Simulation summary

When ScNbO₄ (scandium niobium oxide) (No. 115) (at 9 GPa) is calculated with PBE0, the calculated band gap is 4.0 eV. As measured, ScNbO4 (monoclinic wolframite-type, P2/c) at ambient pressure has a band gap of 4.8 eV (powder, UV-vis diffuse reflectance).
When a two-dimensional (2D) nanosheet of ZrSnSe₄ (zirconium tin selenide) is calculated with PBE+SOC, the work function is 6.0 eV.
When PdSe (palladium selenide) (No. 84) (-1.5% biaxial strain in the (001) plane) is calculated with PET-OMAD-S (machine-learned potential), the energy relative to the unstrained cell is 3.779 meV/atom and the mean in-plane stress, positive in tension is -2.106 GPa.
We ran MACE-MPA-0 (machine-learned potential) on Al₂Ga₂PSb₃ (No. 160) and found that its bulk modulus is 54 GPa.